DFT results

| crystal | symmetry | system | experiment | functional | result |
|---|---|---|---|---|---|
| Zr3Te2S4 | #164 | point defect Vac_Zr^0, Zr-rich limit | - | r²SCAN | formation enthalpy 4.91 eV |
| 1T-RhTe2 | #164 | - | RhTe2 (Pa-3): volume 22.27 Å³/atom (diffraction) | r²SCAN | volume 24.7 Å3/atom |